Crystal; Space group; Case; Theory; Remark; Result; lab value
Co5Ti; F-43m; +2.25% equibiaxial strain in (001); r²SCAN; doubtful; magnetization M 1.3 μB per atom; -
TlCrIO6; C2; spins parallel; HSE06; -; magnetization M 0.2 μB per atom; -
Y4N2STe2; C2/m; -; HSE06; -; formation energy -1.9 eV per atom; -
In4SbAs3Ge4S4; R3m; -; PBEsol; -; formation energy -0.2 eV per atom; -
Y2CoWO6; R-3; spins ferromagnetic; r²SCAN; -; "unit cell dimension a 5.684 Å; cell parameter along the c axis 12.43 Å; ρ 7.399 g/cm3; average nearest-neighbor distance ⟨dNN⟩ 2.038 Å"; -
TaMoRuCo5; Pmm2; -; r²SCAN-L; -; DOS within ~0.2 eV of EF 0.818 states/eV per atom; -
Ag3SbO4; P-43n; -; r²SCAN; -; DOS within ~0.4 eV of EF 0.387 states/eV per atom; -
pavonite (Bi3AgS5); -; +3% equibiaxial strain in (100); SCAN+rVV10; -; calculated lowest direct bandgap 0.585 eV; unstrained Bi3AgS5 (C2/m): band gap = 0.6 eV (polycrystal, 295 K, diffuse reflectance absorption edge)